* RbMgCuSe2 (Cmme): HSE06 calculated min. direct gap 3.327 eV
* indium gallium aluminum antimonide (InGaAl4Sb6) (P3m1, no. 156): PET-MAD-S 1.6 (machine-learned potential) (remark: without LO-TO splitting) maximum zone-center phonon frequency (no LO-TO splitting) 323 cm-1
* Ir-Pd-Cu-Ga compound IrPdCuGa (F-43m, no. 216): r2SCAN electron-phonon coupling constant λ 0.120, electron mean free path at 300 K 31.19 nm
* yttrium gold silicide (YAu2Si2) (I4/mmm, no. 139): r²SCAN+rVV10 cell volume per atom 18.2 Å³/atom
* Ir2Ga3 (P-3m1): PBEsol calculated bandgap 0.00 eV
* Sc2B2O4SeS (Cm, no. 8), with the lattice vectors of Y2B2O4SeS: r2SCAN (remark: without LO-TO splitting) maximum zone-center phonon frequency (no LO-TO splitting) 1466 cm-1
* Ti-Nb-Al compound TiNb2Al9 (P-3m1, no. 164): r2SCAN longitudinal acoustic velocity (polycrystalline average) 7.403 km/s, speed of sound (shear waves, polycrystal) 4.286 km/s, Debye temperature from elastic wave velocities 567.1 K
* Ta-Nb-Pt-Zn compound TaNbPt2Zn8 (C2/m, no. 12): r2SCAN cell volume per atom 14.7 Å³/atom
* ordered Mg0.5Cd0.5I (P6_3/mmc, no. 194): r2SCAN harmonic average of the effective mass of holes over crystal directions 0.710 mₑ
* Hf2W3Mn (R-3m), on the lattice of Hf2Cr3Mn: r2SCAN lowest ω_opt(Γ) (< 0 if imaginary) 143.3 cm-1
* Ta2CSe2 (C2/m, no. 12): rVV10 cell volume per atom 17.9 Å³/atom
* Mg-Pd-Ag compound Mg3Pd2Ag3 (P-62m, no. 189): r2SCAN N(E) within ~0.2 eV of E_F 0.324 states/eV per atom
* strontium carbide (SrC2) (C2/m, no. 12): HSE06 calculated bandgap 3.72 eV
* BaSrNBr (R3m): HSE06 calculated bandgap 2.77 eV
* AuBiO2 (C2/m): r2SCAN E_form -0.78 eV/atom
* Li2PbGeS3Se (Cm, no. 8): r2SCAN (remark: without LO-TO splitting) maximum zone-center phonon frequency (no LO-TO splitting) 387 cm-1
* Ti-Cu-Al compound TiCuAl2 (Imm2, no. 44), with the lattice vectors of CoCuAl2: HSE06 lowest ω_opt(Γ) (< 0 if imaginary) 201.4 cm-1
* Mg-Ni-Ga compound MgNi2Ga (P6_3/mmc, no. 194): r2SCAN N(E) within ~0.2 eV of E_F 0.518 states/eV per atom
* Ga2AlN2Sb (P3m1): MACE-MPA-0 (machine-learned potential) E_form -0.42 eV/atom
* orthorhombic CuGeO3 (Pmma): HSE06+D3(BJ) (remark: not the ground state) max. atomic spin moment m_s 0.776 μB
* Sc-Ni-Sn compound ScNiSn (F-43m, no. 216): PET-OMAD-S (machine-learned potential) G_Hill 35.82 GPa, isotropic Young's modulus in the Voigt–Reuss–Hill (VRH) scheme 95.83 GPa, elastic constant C11 173.2 GPa, elastic constant C12 60.97 GPa, elastic constant C44 26.30 GPa, isotropic Poisson ratio (VRH) 0.338
* RuB2 (Pmmn), +0.5% biaxial strain in the (100) plane: HISS calculated bandgap 0.00 eV [observed: unstrained RuB2 (orthorhombic layered, puckered boron honeycomb, Pmmn): band gap 0 eV (metallic, no gap)]
* titanium cobalt hydride (Ti2CoH2) (I4/mmm, no. 139): PBEsol cell volume per atom 9.3 Å³/atom
* PdAg3N (Pm-3m): r2SCAN N(E) within ~0.2 eV of E_F 0.108 states/eV per atom, polarization-averaged intraband plasma energy 1.867 eV, direction-averaged ρλ 65.13 10⁻¹⁶ Ω m²